Computed values

Compound & Space group & Case & Functional & Remark & Result & measured \\
\hline
Al$_2$CuNi & P4/mmm & - & DFT (PBEsol) & - & formation energy from the elements -0.46 eV atom⁻¹ & - \\
Na5LiSe6 & P-62m & at 4.5 GPa & optB86b-vdW & doubtful: the k-mesh, or the interpolation on it, may be too coarse & N(E) within ~0.4 eV of E$_F$ 0.295 states/eV per atom & - \\
Re$_4$S$_2$Se$_3$Te$_3$ & P3m1 & - & DFT (PBE) & - & N(E) within ~0.4 eV of E$_F$ 0.803 states/eV per atom & - \\
Co$_4$WTi & R$\bar{3}$m & - & WC & - & magnetization M 0.33 μB per atom & - \\
NbLuO$_4$ & P2/c & - & HSEsol & - & computed lowest direct band-gap energy E$_{dir}$ 5.177 eV & - \\
NiAs-type TiAs & P63/mmc & - & DFT (PBE) & - & mass density 5.734 g/cm³; mean nearest-neighbour distance 2.610 angstrom; lattice parameter along the a axis 3.663 angstrom; length of lattice vector c 6.122 angstrom; average nearest-neighbor distance at the 8-coordinate Ti site 2.723 angstrom & a = 3.64, c = 6.15 Å (β, NiAs type) \\
WMoPb$_2$O$_8$ & I$\bar{4}$ & uniaxial strain ∥ [110]: -1% & PET-OMat-S (machine-learned potential) & - & V/N 15.6 Å^3/atom & - \\
AlGa$_2$InO$_6$ & Cm & - & DFT (r2SCAN) & - & formation energy from the elements -2.29 eV atom⁻¹ & - \\
L12 Cu$_3$Pd & Pm$\bar{3}$m & - & DFT (PBE) & - & bulk modulus B$_0$ 147 GPa & - \\
Sc2ZnSi & P4/mmm & at 6 GPa & WC & - & N(E) within ~0.2 eV of E$_F$ 0.621 states/eV per atom; average electron speed at the Fermi level 2.951 10⁵ m/s & - \\
AlSn & R-3m & - & DFT (PBE) & - & mass density 5.244 g/cm³; mean nearest-neighbour distance 3.135 angstrom; lattice parameter along the a axis 3.259 angstrom; length of lattice vector c 15.05 angstrom; shortest Sn nearest-neighbor distance 3.135 angstrom & - \\
rutile MnF$_2$ & P4$_2$/mnm & - & DFT (PBEsol) & not the ground state & lattice parameter along the a axis 4.866 angstrom; length of lattice vector c 3.296 angstrom; mass density 3.954 g/cm³; mean nearest-neighbour distance 2.100 angstrom & a = 4.87, c = 3.3 Å (rutile), density 3.93 g/cm³ (tetragonal) \\
GaZnPS & R3m & - & PET-OMAD-S (machine-learned potential) & - & formation energy from the elements -0.60 eV atom⁻¹ & - \\
ZnMgSiGeO$_6$ & R3 & uniaxial strain ∥ [0001]: +0.5% & PET-OMat-S (machine-learned potential) & - & V/N 9.7 Å^3/atom & - \\
IrTiSr$_2$O$_6$ & P4/mcc & - & DFT (PBE) & - & mass density 6.868 g/cm³; mean nearest-neighbour distance 2.101 angstrom; lattice parameter along the a axis 5.598 angstrom; length of lattice vector c 7.890 angstrom & - \\
LaLuO3 & R-3c & at 4 GPa & PBEsol+D3 & - & computed band gap 3.70 eV & LaLuO3 (Pnma): optical gap 5.6 eV (at an unstated temperature, on a single crystal) \\
SnGe$_3$S$_2$Se$_2$ & Pm & +2.4% equibiaxial strain in (001), other strain components zero & rVV10 & - & computed band gap 1.05 eV & - \\
Al$_4$P$_3$As & Amm2 & in the unit cell of Ga$_4$P$_3$As & MACE-MPA-0+D3(BJ) (machine-learned potential) & - & arithmetic mean of the Voigt and Reuss shear moduli 41.68 GPa; aggregate Young's modulus Y (VRH) 109.4 GPa; VRH Poisson's ratio 0.312; longitudinal wave speed c$_L$ in a polycrystal 7.458 km/s; polycrystalline transverse sound velocity 3.898 km/s; Debye temperature derived from elastic moduli 471.6 K & - \\
MgLiN & Pnma & -4.5% equibiaxial strain in (100), other strain components zero & PBE0@PBE & - & computed band gap 4.09 eV & unstrained MgLiN (alloy, Fm-3m): band gap 3.3 eV \\
NaCl-type TiS & - & - & DFT (PBEsol) & doubtful: it includes the strain energy of another functional's geometry & relative energy vs. the R$\bar{3}$m polymorph 144.3 meV per atom & - \\
ZnPbS$_2$ & R$\bar{3}$m & external pressure of 4 GPa & PET-OMat-S (machine-learned potential) & - & V/N 20.3 Å^3/atom & - \\
CdGeN2 & P3m1 & on the lattice of ZnGeN2 & SCAN & - & N(E) within ~0.2 eV of E$_F$ 0.073 states/eV per atom & - \\
hexagonal MnSrO$_3$ & P6$_3$/mmc & - & DFT (PBE) & not the ground state & V/N 12.1 Å^3/atom & volume 11.64 Å³/atom (diffraction) \\
In$_4$P$_2$AsSb & P$\bar{4}$2m & - & MACE-MPA-0+D3(BJ) (machine-learned potential) & - & formation energy from the elements -0.12 eV atom⁻¹ & - \\
In$_2$O & Pn$\bar{3}$m & external pressure of 2 GPa & DFT (PBEsol) & - & computed band gap 0.00 eV & - \\
MoZrN$_2$ & P$\bar{6}$m2 & +1% equibiaxial strain in (0001), other strain components zero & vdW-DF-cx & - & N(E) within ~0.2 eV of E$_F$ 0.430 states/eV per atom; average electron speed at the Fermi level 4.407 10⁵ m/s; strain energy 4.821 meV per atom; mean in-plane stress (negative in compression) 5.714 GPa & - \\
RbAgO & P4/nmm & - & PBE0@PBE & - & computed lowest direct band-gap energy E$_{dir}$ 2.713 eV & - \\
Co4SiGe3 & R3 & -1% biaxial strain in the (0001) plane & DFT (PBEsol) & - & computed band gap 0.00 eV & - \\
SiO$_2$ & P6$_4$22 & - & PBE0@PBE & - & computed band gap 8.29 eV & SiO2 (phase not stated): band gap 9.0 eV (indirect) \\
cubic BaFeO3 & Pm-3m & - & WC+SOC & - & magnetization M 0.69 μB per atom & saturation moment per atom 0.7 μB (cubic perovskite, powder, in a saturating field, magnetisation) \\
Ta$_5$ZrHf$_4$Si$_6$ & P3 & biaxially strained by +3.6% in the (0001) plane & DFT (PBEsol) & - & N(E) within ~0.4 eV of E$_F$ 0.637 states/eV per atom; strain energy 52.20 meV per atom; mean in-plane stress (negative in compression) 12.90 GPa & - \\
Sb$_2$Te$_3$ & - & isolated sheet, strained +1% along both in-plane axes & DFT (r2SCAN) & - & ionization energy 5.07 eV & - \\